[PBEsol] PbSi₇ (space group Cm): energy of formation = 0.2 eV/atom
[PBE+D3(BJ)] WMoS₂Te₂ (space group P6̄m2), -1% [0001] uniaxial strain: lowest optical phonon at the zone centre (negative if imaginary) = 37.87 cm⁻¹
[PBEsol] As₂Sb₂SeSTe₄ (space group Imm2) (remark: doubtful): density of states within about 0.2 eV of the Fermi level = 0.623 states/eV per atom
[PBE+U] ScCd₂VO₆ (space group Cmc2₁): energy of formation = -2.4 eV/atom
[TPSS] ZrSi₇C₈ (space group Pm) (remark: doubtful: it includes the strain energy of another functional's geometry): energy of formation = -0.2 eV/atom
[r²SCAN] Fe₃Co₂Ni (space group P4/mmm), +3% (001) biaxial strain: net moment = 2.2 μB/atom
[PET-OMAD-S (machine-learned potential)] Ruddlesden-Popper strontium orthostannate (space group I4/mmm), biaxially strained by +1.6% in the (110) plane, cell otherwise fixed: energy relative to the unstrained cell = 6.447 meV/atom, mean in-plane stress, positive in tension = 4.212 GPa
[PBEsol] HfZrN2Br2, sheet, +6% uniaxial strain in its plane, at right angles to a shortest lattice vector: electron affinity = 4.6 eV
[WC] TiHfCN (space group P4/mmm), biaxially strained by -2.4% in the (100) plane, cell otherwise fixed: calculated band gap = 0.0 eV
[SCAN] Zn₃SSe₂ (space group Imm2): hole mass (harmonic mean over directions) = 0.311 m_e
[HSE06@PBE] BiS2 (space group C2/m): calculated band gap = 1.6 eV; vs experimental value: optical gap = 1.1 eV (at an unstated temperature, by UV-Vis-NIR spectroscopy)
[GFN1-xTB (tight binding)] ordered MoS₁.₅Se₀.₅ (space group Pmn2₁), +1.5% (010) biaxial strain (remark: doubtful: it relaxed to a cell whose proportions differ from the given one's by over 8%): calculated smallest direct gap = 0.742 eV
[HSE06@PBE] barium trisulfide (BaS₃) (space group P4̄2₁m): calculated smallest direct gap = 2.405 eV; vs experimental value: BaS3 (P-421m): optical gap = 2.6 eV (give or take 0.1, at room temperature, from a Tauc plot of transmittance, on a polycrystalline film)
[PBE+D3(BJ)] CaHgF₄ (space group Cmmm) (remark: doubtful): hole mass (harmonic mean over directions) = 3.482 m_e
[r²SCAN] CdZnTe2 (space group Cm), +3% biaxial strain in the (001) plane: calculated smallest direct gap = 1.220 eV
[r²SCAN] Y2PTe2O (space group P-3m1): density of states within about 0.2 eV of the Fermi level = 0.517 states/eV per atom
[PBEsol] Hf2ZrTiO8 (space group P2/m), +0.5% uniaxial strain along [001] (remark: doubtful): mean electron mass = 1.49 m_e
[PBEsol] PbSnSeTe (space group R3m), at 3 GPa (remark: without LO-TO splitting): top optical phonon = 132 cm-1
[rVV10] ReSeTe, sheet: calculated band gap = 0.0 eV
[PBE] MgZnHf₂O₆ (space group R3): volume = 12 Å³/atom
[SevenNet-l3i5 (machine-learned potential)] ordered Mg₀.₅Zn₀.₅O (space group P4̄m2): energy of formation = -2.0 eV/atom
[PBE] Sr2FeSeO6 (space group Fm-3m): net moment = 0.4 μB/atom
[PET-MAD-S 1.6 (machine-learned potential)] CoPdGe₂ (space group Pmn2₁), +3% [100] uniaxial strain: volume = 15 Å³/atom
[rev-vdW-DF2] ordered Sn₀.₅Ge₀.₅Se (space group Pmc2₁), -1.5% (001) biaxial strain: hole mass (harmonic mean over directions) = 0.303 m_e, energy relative to the unstrained cell = 3.380 meV/atom, mean in-plane stress, positive in tension = -1.401 GPa